Computed values

According to MACE-MPA-0 (machine-learned potential), NbTaLu₂O₈ (No. 3) has a VRH shear modulus G of 54.03 GPa, an E_VRH of 139.6 GPa, a Voigt-Reuss-Hill Poisson ratio ν_VRH of 0.292, a longitudinal sound speed in the polycrystalline material of 4.625 km/s, a shear sound speed (polycrystalline) of 2.507 km/s and a θD from elastic constants of 362.8 K.
At the PBEsol level, a neutral O interstitial defect in pyrite-type CdSe₂ (24-atom cell) shows a maximum host-atom displacement of 0.978 angstrom.
According to HSE06, a neutral O vacancy (next to 2 Sc) in TaScBa₂O₆ (No. 123) (30-atom cell) (remark: doubtful: the moment doesn't fit the electron count, so bands are partly filled on this k-mesh) has a theoretical largest spacing between adjacent energy levels near the Fermi level of 2.542 eV, a theoretical occupied-unoccupied gap of 0.000 eV, a total spin magnetic moment of the cell of 1.5 μB and a largest on-site spin moment of 0.069 μB. Measurements on undoped TaScBa2O6 (Fm-3m) find a band gap of 4.66 eV (powder, diffuse reflectance).
At the HSE06 level, hexagonal-diamond germanium(112̄0) (No. 194) (10.0 Å film, hydrogen-capped) shows a theoretical lowest direct bandgap of 1.940 eV.
According to PBE, Au₃Co (No. 221) (remark: not the ground state) has a net magnetization of 0.48 Bohr magnetons per atom.
According to PBE, RuCoPt3Al5 (Amm2) has a net magnetization of 0.05 Bohr magnetons per atom.
According to PBEsol, P substituting for O (4-fold site) in Mn2V2O7 (C2/m) (1 in 21) has a total spin magnetic moment of the cell of 29 μB and a largest on-site spin moment of 3.732 μB.
According to B3LYP, Zr₂TiHfO₈ (No. 2) has a theoretical band gap of 4.38 eV.
At the PBE level, HfZrO4 (Cmmm) shows a lattice parameter a of 6.896 angstrom, a b lattice parameter of 6.911 angstrom and a lattice parameter c of 3.245 angstrom.
According to r2SCAN, hcp rhenium(112̄0) (12.4 Å film) has a workfunction of 4.54 eV. In experiments on it, the work function is 5.08 eV (single crystal, (11-20) face, clean surface, field emission).
According to HSE06@PBE, a neutral Sn antisite on the Ge site in Sn₂GeSi₅ (No. 111) (32-atom cell) has a theoretical largest spacing between adjacent energy levels near the Fermi level of 0.864 eV and a theoretical occupied-unoccupied gap of 0.864 eV.
At the PBE+D3(BJ) level, Mo₂Ta₂S₅Te₃ (No. 8) (remark: doubtful: the average over energy may be far from the value at the Fermi level itself, and can even change the other way) shows an electronic DOS in a window of about ±0.4 eV centered on the Fermi energy of 0.451 states/eV per atom.
At the PBEsol level, a neutral Sb vacancy in cuprostibite (dicopper antimonide) (24-atom cell, Sb-rich) shows a formation energy E_f of 1.88 eV.
According to MACE-MPA-0 (machine-learned potential), a neutral Al antisite on the P site in cubic aluminum phosphide (54-atom cell, P-rich) has a formation energy E_f of 4.45 eV.
According to HSE06, the (010) surface of KScBr4 (Cmmm) (10.6 Å film) has an electron affinity (EA) of 3.74 eV.
At the PBE+D3(BJ) level, a sheet of HfSSe (P3m1) (2 layers) shows an electron affinity (EA) of 5.04 eV.
At the LAK level, vanadium replacing Nb in NbTaC (No. 156) (16.7% V) shows an electronic DOS in a window of about ±0.4 eV centered on the Fermi energy of 0.293 states/eV per atom.
At the PBEsol level, the (010) surface plane of Mg₂SnO₄ (magnesium orthostannate) (No. 55) (4.9 Å film) shows a theoretical band gap of 2.94 eV.
According to PET-OMat-S+D3(BJ) (machine-learned potential), a neutral Ga vacancy (site 2 of 2) in AlGaAs₂ (No. 1) (36-atom cell, from the pure elements) has a formation energy E_f of 3.42 eV.
According to PET-OMat-S (machine-learned potential), Mo substituting for Ti in TiN (I4/mmm) (under +2.25% of biaxial strain in the (001) plane, 1 in 16) has a substitution energy of 2.95 eV.
At the MACE-MPA-0 (machine-learned potential) level, Zr6CoGa2 (P-62m) shows an average volume per atom of 19.8 Å3/atom.
At the PBEsol level, a neutral Nb vacancy (site 2 of 2) in VNb₄S₈ (No. 194) (26-atom cell) shows an average outward movement of the atoms coordinating the defect site of 0.017 angstrom and a maximum host-atom displacement of 0.113 angstrom.
At the PBEsol level, a neutral Mo vacancy in MoWP₃As (No. 8) (36-atom cell) shows an electronic DOS in a window of about ±0.4 eV centered on the Fermi energy of 0.251 states/eV per atom.
At the LDA level, a film, in (111) orientation, of Bi₂Au (about 8 Å thick, with Sn for the outermost Bi) (remark: doubtful) shows an electronic DOS in a window of about ±0.2 eV centered on the Fermi energy of 0.307 states/eV per atom.
At the r2SCAN level, TaTiO₄ (No. 109) shows an electronic DOS in a window of about ±0.4 eV centered on the Fermi energy of 0.205 states/eV per atom, a spin polarization around the Fermi energy of 78.93 % and a largest on-site spin moment of 0.627 μB.
At the PBE level, AlSc₃N₄(112̄0) (No. 166) (6.3 Å film) shows a VBM depth below vacuum of 3.71 eV.
At the PBE level, SnPb₄SeTe₄(112̄0) (No. 160) (6.9 Å film) shows a VBM depth below vacuum of 4.54 eV.
According to rSCAN, AlGa₂P₂As(112̄0) (No. 156) (3.9 Å film) has a VBM depth below vacuum of 5.92 eV.
According to PBEsol, O substituting for F (1-fold site) in TlAlF4 (P4/mmm) (3.12% O) has a lattice parameter a of 3.645 angstrom, a lattice parameter c of 6.320 angstrom, an average distance from the dopant site to its nearest neighbor of 1.868 angstrom and a change in cell volume per atom of -0.424 %.
According to PBEsol, SnAl₃Y₂Si (No. 8) has a shortest interatomic distance of 2.604 angstrom.
At the LDA level, 6H-zinc sulphide shows an average volume per atom of 18.6 Å3/atom. Experiment gives ZnS (10-layer polytype, P63mc) a volume of 19.76 Å³/atom (diffraction).
According to rev-vdW-DF2, MnP2GeSe6 (C2) has a theoretical band gap of 0.42 eV.